{"compound": "Nb3CuO8", "space_group": "#14", "method": "MS2", "calculated minimum direct energy gap [eV]": 0.86, "observed": "smallest direct gap = 1.45 eV (powder, optical absorption edge)"}
{"compound": "olivine FeLiPO4", "method": "HSE06", "calculated minimum direct energy gap [eV]": 4.18}
{"compound": "CsTbCdSe3", "space_group": "Cmcm", "system": "on the r2SCAN+rVV10 structure", "method": "PBE0", "remark": "4f levels left out", "calculated minimum direct energy gap [eV]": 3.76, "observed": "band gap = 2.6 eV (single crystal, (001) face)"}
{"compound": "rutile SnO2", "system": "geometry: r2SCAN", "method": "B3LYP", "calculated minimum direct energy gap [eV]": 3.08, "observed": "band gap = 3.54 eV (rutile, 298 K, direct)"}